WC gives Mg₅ZnO₆ [R32] ((0001) in-plane biaxial strain of +1%) a volume of 11.5 Å³/atom.
GGA-PBEsol gives Ca₃Zn₃BiSb₂H₃ [R3] a static dielectric constant of 23.4.
GFN1-xTB (tight binding) predicts that TiMoSSe₃ [P3m1] ((0001) in-plane biaxial strain of +0.8%) (remark: doubtful: it relaxed to a cell whose proportions differ from the given one's by over 8%) has a volume of 19.5 Å³/atom.
MACE-MPA-0 (machine-learned potential) gives Ti₂PdAg [P4/mmm] an elastic constant C44 of 71.41 GPa, a Poisson's ratio (Hill average) of 0.367, a longitudinal speed of sound in a polycrystal of 4.844 km/s, a transverse speed of sound in a polycrystal of 2.219 km/s and an elastic Debye temperature of 293.2 K.
r2SCAN meta-GGA gives Lu₃NbN₄ [Cmmm] a volume of 12.4 Å³/atom.
r2SCAN meta-GGA gives Sr₃Sc₄O₉ [R-3] (remark: without LO-TO splitting) a highest zone-center phonon frequency of 754 cm-1.
BLYP gives CrFePd8Au2 [Fmmm] (remark: not the ground state; doubtful: it includes the strain energy of another functional's geometry) a formation energy of -0.01 eV/atom.
PET-OMat-S (machine-learned potential) gives HgZn₂CdSSe₃ [Cm] a volume of 25.8 Å³/atom.
r2SCAN meta-GGA gives CaY2Pt3 [P4/mmm] a computed band gap of 0.00 eV.
MS-B86bl gives Cu₂ZnCl₄ [P-42m] a mean electron effective mass of 0.38 m_e.
GGA-PBEsol predicts that YZnNiGe₂ [I-4m2] has a volume of 16.4 Å³/atom.
HSE06 hybrid DFT predicts that BaLaAu₂Sn₂ [P-3m1] (uniaxial [0001] strain of +1.5%) has a density of states within about 0.2 eV of the Fermi level of 0.558 states/eV per atom.
r2SCAN+rVV10 gives GeSbTe₃ [R3m] (uniaxial [1-100] strain of -2.4%) a mean transverse strain of 0.804 %.
GGA-PBEsol gives FrCs₄HBr₄ [I4/m] (uniaxial [100] strain of +3%) an energy relative to the unstrained cell of 2.040 meV/atom and a uniaxial stress, positive in tension of 0.482 GPa.
GGA-PBEsol gives In₂AlGaS₆ [P1] a density of 3.684 g/cm³, a mean distance to the nearest neighbour of 2.281 Å, a lattice constant a of 6.580 Å, a lattice constant b of 6.604 Å, a lattice constant c of 6.671 Å and a mean distance from the S site to its first shell of neighbours of 2.382 Å.
PET-OMat-S (machine-learned potential) predicts that MoTaNbC3 [P-3m1] has a volume of 11.0 Å³/atom.
AM05 gives La₅Au [P4/mmm] a volume of 31.4 Å³/atom.
rVV10 gives Ge₄SF₆ [R3] a formation energy of -1.85 eV/atom.
GGA-PBEsol predicts that ordered InSb₀.₇₅As₀.₂₅ [Pm-3m] has a volume of 26.3 Å³/atom.
PET-OMAD-S (machine-learned potential) gives NaRhSSe [R3m] (remark: without LO-TO splitting) a highest zone-center phonon frequency of 316 cm-1.
DFT-LDA predicts that zinc-blende ZnSe [F-43m] (-3% uniaxial strain along [001]) has a computed smallest direct gap of 1.186 eV. When unstrained ZnSe (F-43m) is measured, the band gap is 2.82 eV.
SG4 predicts that TaSn [I4/mmm] (on the lattice of VSn) has a density of states within about 0.2 eV of the Fermi level of 0.802 states/eV per atom and a mean Fermi velocity of 3.967 10⁵ m/s.
AM05+SOC predicts that Heusler NbRu₂Ga has a density of states within about 0.2 eV of the Fermi level of 0.074 states/eV per atom.
MS0 predicts that Ba₂Bi₂O₂TeS₂ [C2/m] has a mean electron effective mass of 0.36 m_e.
HSE06 hybrid DFT gives Cu2SiS3 [Imm2] (remark: doubtful) a hole mass (harmonic mean over directions) of 1.060 m_e.
PET-OMat-S (machine-learned potential) predicts that Cd₂MgS₂Te [P3m1] has an elastic constant C44 of 11.08 GPa, a Poisson's ratio (Hill average) of 0.356, a longitudinal speed of sound in a polycrystal of 3.839 km/s, a transverse speed of sound in a polycrystal of 1.814 km/s and an elastic Debye temperature of 199.3 K.
GGA-PBEsol predicts that ordered Mg₀.₂₅Cd₀.₇₅ [I4/mmm] has a volume of 20.7 Å³/atom. Measurements on Mg0.25Cd0.75 (P63/mmc) find a volume of 21.22 Å³/atom (diffraction).
TPSS predicts that low quartz (SiO₂) (pressurized to 3 GPa) has a computed band gap of 6.21 eV. Experiment gives SiO2 (α-quartz, P3121) at ambient pressure a band gap of 8.9 eV.
PBEsol on HSE06 bands + SOC gives BaInSb [P3m1] an electron mobility at 300 K (mean over directions) of 87.65 cm²/(V s), an electron mobility at 300 K (in the basal plane) of 110.9 cm²/(V s), an electron mobility at 300 K (along c) of 41.09 cm²/(V s), a hole mobility at 300 K (mean over directions) of 270.4 cm²/(V s), a hole mobility at 300 K (in the basal plane) of 329.2 cm²/(V s) and a hole mobility at 300 K (along c) of 152.9 cm²/(V s).
DFT-LDA predicts that WSi₃C₄ [Amm2] ((001) in-plane biaxial strain of -1.5%) has a density of states within about 0.2 eV of the Fermi level of 0.274 states/eV per atom.
MACE-MPA-0+D3(BJ) (machine-learned potential) predicts that Ca₂AgO₆I [R3] has a bulk modulus of 64 GPa.
DD-RSH-CAM gives CaWO₄ [I4₁/a] (ε = +3% along [001], all other strain components zero) a computed smallest direct gap of 7.575 eV.